Computed values

[DFT-HSE06] Zn8Sc15SbO32 (R-3m): V/N = 12.1 Å^3/atom
[DFT-r2SCAN] ordered Mg0.2Zn0.8O (Cmc2_1), neutral vacant O site (Va_O), O-rich: E_f = 4.10 eV
[DFT-HSE06] SrPb7Ti8O24 (Pm-3m): V/N = 12.0 Å^3/atom
[the study of a defect in DD-RSH-CAM (with r²SCAN's lattice and size correction)] rutile SnO2, Au at an interstitial site (Au_i): DD-RSH-CAM depth of the defect's deepest level from the nearer band edge = 1.99 eV
[the study of doping limits (r²SCAN, against HSE06's band edges)] La4Bi2O9 (P1): n-type pinning energy below the CBM = 1.77 eV
[DFT-HSE06] SrSiN2 (P21/c): computed smallest direct band-gap energy E_g,dir = 4.37 eV, density = 4.34 g/cm3, energy relative to the most stable decomposition products = -86 meV per atom [lab value: optical gap 4.2 eV (roughly, at an unstated temperature)]
[r²SCAN+U] NiSO4 (Cmcm): magnetisation μ_0M = 0.00 T, lowest energy among non-FM spin configurations, referenced to FM = -10 meV per magnetic atom
[DFT-r2SCAN] Ca2Rh12Ge7 (P-6): rms Fermi velocity = 2.19 10⁵ m/s, ħω_p,a = 1.82 eV, intraband plasma frequency for b-axis polarisation = 1.82 eV, plasma frequency along the c axis = 2.27 eV
[PET-OMat] Ni2GaO4 (Fd-3m), temperature: 1600: maximum minus minimum axial CTE (300–1600 K, uMLIP MD) = 0.0 ×10⁻⁶ K⁻¹
[DFT-r2SCAN] CuZn2InSe4 (I-4) (remark: no self-trapped carrier was found): E_ST (hole) = 0.00 eV
[r²SCAN+rVV10] β-Zr2O(PO4)2: density = 3.75 g/cm3, energy relative to the most stable decomposition products = -29 meV per atom, cohesive energy per atom = 6.56 eV/atom
[the study of adsorption in the RPA (on RPBE's orbitals and structures)] Ca3Pd2AsP2 (Cmcm), (001) surface: random-phase approximation (RPA) energy of atop-bound H minus that at its lowest-energy alternative site = 0.45 eV